Computed values

rhombohedral Y2PtTe (space group R3m, No. 160) was studied in HSE06 hybrid DFT, where its N(E) within ~0.2 eV of EF equals 0.239 states/eV per atom and its mean magnitude of the group velocity on the Fermi surface equals 4.735 10⁵ m/s.

Within OFR2, AgCu7 (space group P4/mmm) is found to have a calculated bandgap energy of 0.00 eV.

orthorhombic Cd2InPN4 (space group Pmn21, No. 31) was studied in r2SCAN meta-GGA (remark: doubtful), where its low-frequency dielectric constant equals 11.8.

orthorhombic BaSrCdP2 (space group Cmc21, No. 36) was studied in PBE0, where its Debye temperature from elastic wave velocities equals 269.0 K.

Within DFT (PBEsol), tetragonal WRu2Si (space group P4/mmm, No. 123) is found to have a cell volume per atom of 13.3 Å3/atom.

Within r2SCAN meta-GGA, MgTiPt2 (space group P4/mmm) is found to have an orientationally averaged ρλ figure of merit of 13.89 10⁻¹⁶ Ω m², a basal-plane ρλ of 16.11 10⁻¹⁶ Ω m² and a c-axis resistivity–mean free path product of 10.89 10⁻¹⁶ Ω m².

cubic ScCu5 (space group F-43m, No. 216) was studied in SCAN+rVV10, where its N(E) within ~0.2 eV of EF equals 0.584 states/eV per atom.

Within r2SCAN meta-GGA, tetragonal TaRh2Ru (space group P4/mmm, No. 123) is found to have a phonon-induced electrical resistivity parallel to the basal plane at 300 K of 11.20 μΩ-cm, an e-ph resistivity at 300 K (I ∥ c) of 9.145 μΩ-cm, an electron-phonon coupling parameter of 0.392 and a conduction-electron mean free path at 300 K of 9.247 nm.

When unstrained Ti2CGe (P63/mmc) is measured, the band gap is 0 eV (a metal, no gap). MAX-phase Ti2CGe ((10-10) in-plane biaxial strain of +0.5%) was studied in DFT (PBEsol), where its calculated bandgap energy equals 0.00 eV.

Zr2Ir3Cd2 (space group R-3m) was studied in DFT (PBEsol), where its lowest zone-center optical phonon frequency (negative if imaginary) equals 70.52 cm^-1.

Within HSE06 hybrid DFT, CaSn2Te3 (space group P-3m1) is found to have a calculated bandgap energy of 0.95 eV.

trigonal GaAl2N3 (space group P-3m1, No. 164) was studied in rMS-RPBEl, where its cell volume per atom equals 8.8 Å3/atom.

tetragonal NbCo (space group P4/mmm, No. 123) was studied in HSE12s, where its cell volume per atom equals 13.8 Å3/atom.

orthorhombic In6NP5 (space group Pmm2, No. 25) was studied in HSE06 hybrid DFT, where its calculated bandgap energy equals 0.40 eV.

Within r2SCAN meta-GGA, rhombohedral V4C3 (space group R-3m, No. 166) is found to have a phonon-induced electrical resistivity parallel to the basal plane at 300 K of 28.41 μΩ-cm, an e-ph resistivity at 300 K (I ∥ c) of 52.35 μΩ-cm, an electron-phonon coupling parameter of 0.330 and a conduction-electron mean free path at 300 K of 4.960 nm.

Within r2SCAN meta-GGA, rhombohedral InGa2AlO6 (space group R-3, No. 148) (at 10 GPa) is found to have a lowest zone-center optical phonon frequency (negative if imaginary) of 121.1 cm^-1, a direction-averaged lattice contribution to the thermal conductivity at 300 K of 9.123 W/(m·K), a phonon thermal conductivity κph in the plane normal to c at 300 K of 9.518 W/(m·K) and an average κL at 300 K (isotopically pure) of 9.143 W/(m·K).

Within r2SCAN meta-GGA, rhombohedral ordered ZrW0.5Mo1.5 (space group R-3m, No. 166) is found to have an electron-phonon resistivity at 300 K of 12.6 μΩ-cm.

monoclinic Sn3Te2I2 (space group C2/m, No. 12) was studied in r²SCAN+rVV10, where its avg. NN distance at the Te site (5 neighbors) equals 3.115 Å.

Within OFR2, cubic ZrRhCo4 (space group F-43m, No. 216) is found to have a N(E) within ~0.2 eV of EF of 1.154 states/eV per atom, a spin polarization near the Fermi level of -66.46 % and a largest atomic spin magnetic moment of 1.608 μB.

Within r²SCAN+rVV10, cubic Al3Ge (space group Fm-3m, No. 225) is found to have a cell volume per atom of 16.8 Å3/atom.

Within DFT (PBEsol), MgY2Ag (space group P4mm) (remark: without LO-TO splitting) is found to have a highest optical phonon frequency at Γ of 225 cm^-1.

In the lab, LiZnP (F-43m) at ambient pressure shows a volume of 16.08 Å³/atom (diffraction). Within DFT-LDA, cubic lithium zinc phosphide (LiZnP) (space group F-43m, No. 216) (at 3 GPa) is found to have a cell volume per atom of 14.1 Å3/atom.

Within HISS, tetragonal CaY2Ag2Au (space group I4mm, No. 107) is found to have a cell volume per atom of 24.5 Å3/atom.

A15 Nb3Si was studied in DFT (PBEsol), where its N(E) within ~0.2 eV of EF equals 1.312 states/eV per atom.

Within r²SCAN+D3(BJ)-ATM, Sr3PBr3 (space group Pm-3m) is found to have a cell volume per atom of 33.5 Å3/atom.

Within PET-MAD-S 1.6 (machine-learned potential), rhombohedral In4AlAsSb4 (space group R3m, No. 160) is found to have a B0 of 47 GPa.

Within DFT (PBEsol), tetragonal AuAlTe2 (space group I-42d, No. 122) (at the lattice parameters of AuGaTe2) (remark: without LO-TO splitting) is found to have a highest optical phonon frequency at Γ of 307 cm^-1.

Zr3WO8 (space group P1) was studied in r2SCAN meta-GGA, where its E_f equals -3.18 eV per atom.

monoclinic Y4Hf3ZrAs4 (space group C2/m, No. 12) was studied in PET-OMat-S (machine-learned potential), where its lowest zone-center optical phonon frequency (negative if imaginary) equals 48.34 cm^-1.

rhombohedral Mg6SeTe5 (space group R3, No. 146) was studied in r2SCAN meta-GGA, where its E_f equals -1.12 eV per atom.

Within DFT (PBEsol), trigonal Ti6O (space group P-31m, No. 162) (under uniaxial strain of +2.4% in the [0001] direction) is found to have a lowest zone-center optical phonon frequency (negative if imaginary) of 139.3 cm^-1.

ZnHgO2 (space group C2/c) (-3% biaxial strain in the (001) plane) was studied in DFT (PBEsol) (remark: without LO-TO splitting), where its highest optical phonon frequency at Γ equals 617 cm^-1.